First-principles data

formula	symmetry	functional	remark	formation energy [eV/atom]	expt.
BaLi4As2	R-3m	DFT (r2SCAN)	-	-1.00	-
Li2BaTiO4	I-42m	hybrid DFT (HSE06)	-	-2.79	-
K3ScNb2O8	No. 164	SCAN+rVV10	-	-2.92	-
CaZnCu	P4/nmm	AM05	doubtful: it includes the strain energy of another functional's geometry	-0.13	-
Ga4Al3As7	No. 160	DFT (LDA)	doubtful: it includes the strain energy of another functional's geometry	-0.40	-
TaRuIrCu	No. 47	SCAN+rVV10	-	-0.35	-
LaNi2Si	No. 166	MACE-MPA-0 (machine-learned potential)	-	-0.66	-
rhombohedral KNbO3	No. 160	RPA@r2SCAN	doubtful: it includes the strain energy of another functional's geometry	-2.70	KNbO3 (orthorhombic perovskite, Amm2): formation enthalpy = -1336 kJ/mol (powder, 298 K, oxide melt solution calorimetry with thermochemical cycle)
InTaO4	No. 216	DFT (LDA)	-	-2.36	-
CrRh2Sn	No. 139	revTPSS	doubtful: it includes the strain energy of another functional's geometry	-0.39	-
TiRuSi	No. 189	r2SCAN+rVV10	doubtful: it includes the strain energy of another functional's geometry	-0.90	-
IrRh3In4	No. 229	hybrid DFT (HSE06)	-	-0.55	-
YNi3Ag2	P6/mmm	DFT (r2SCAN)	-	-0.05	-
CaRuCuSi2	No. 119	SCAN	-	-0.54	-
Ag2CuTaTe4	No. 111	DFT (r2SCAN)	-	-0.30	-
Ta2RuNi	P4/mmm	PET-OMat-S (machine-learned potential)	-	-0.22	-
Pd2SeS3	No. 164	PET-OMat-S (machine-learned potential)	doubtful: it includes the strain energy of another functional's geometry	-0.20	-
BaPt2	Fd-3m	r2SCAN+rVV10	-	-0.86	-
Rh3PtAl4	No. 123	DFT (r2SCAN)	-	-1.11	-
V2GeSn	No. 25	hybrid DFT (HSE06)	-	0.17	-
ScAu2Ga4	No. 166	r2SCAN+SOC	-	-0.43	-
CsRb2Br3F6	No. 12	DFT (PBEsol)	-	-1.84	-
Si4Ge3Sn	P3m1	SCAN	-	0.10	-
LaNiZnGe	No. 160	r2SCAN+rVV10	-	-0.50	-
TiPtZn	No. 99	PET-OMat-S (machine-learned potential)	-	-0.60	-
Sc3Ir2Ag	Cmmm	DFT (PBEsol)	-	-0.77	-
Al4GeSnO10	Amm2	SevenNet-0+D3(BJ) (machine-learned potential)	-	-2.56	-
LaSb2B2N	I4/mmm	hybrid DFT (HSE06)	doubtful: it includes the strain energy of another functional's geometry	-0.06	-
Bi2H2ClI3	No. 156	PET-OMat-S+D3(BJ) (machine-learned potential)	-	-0.44	-
Mg2PtZn	No. 225	PET-MAD-S 1.6 (machine-learned potential)	-	-0.56	-
MgScAg4	No. 216	DFT (LDA)	doubtful: it includes the strain energy of another functional's geometry	-0.14	-
Na2InAsIBr5	P1	mBEEF	doubtful: it includes the strain energy of another functional's geometry	-1.04	-